[r2SCAN meta-GGA] cubic lanthanum aluminium oxide: V/N = 10.8 Å^3/atom [lab value: volume 11.11 Å³/atom (diffraction)]
[PET-OMAD-S (machine-learned potential)] WO3 [Cmcm], +1.6% biaxial strain in the (010) plane: V/N = 14.2 Å^3/atom [lab value: unstrained WO3 (P21/c): volume 13.22 Å³/atom (diffraction)]
[MACE-MPA-0 (machine-learned potential)] CoFe [Cmm2, orthorhombic], +4.5% isotropic strain within the (010) plane: V/N = 12.2 Å^3/atom [lab value: unstrained CoFe (Pm-3m): volume 11.66 Å³/atom (diffraction)]
[PBE+D3(BJ)] Sn3S2Se4 [P-3m1], P-3m1 order with 33% unlike pairs: V/N = 24.5 Å^3/atom
[PET-OMat-S+D3(BJ) (machine-learned potential)] GaAl3N4 [Cm, monoclinic], -1.2% isotropic strain within the (001) plane: V/N = 10.5 Å^3/atom
[DFT-LDA] AgGaSeTe [Cm, monoclinic], ε_[001] = -1.6%, uniaxial: V/N = 21.8 Å^3/atom
[SevenNet-l3i5 (machine-learned potential)] ZnHgTe2 [P-4m2, tetragonal]: V/N = 33.0 Å^3/atom
[r2SCAN meta-GGA] Mg2SnSiO6 [R3, rhombohedral], -1.5% isotropic strain within the (0001) plane: V/N = 9.7 Å^3/atom